Simulation summary

r2SCAN+SOC gives A15 Nb3Rh (-0.5% uniaxial strain along [110]) a calculated band gap of 0.00 eV. In the lab, unstrained Nb3Rh (Pm-3n) shows a band gap of 0 eV (a metal, no gap).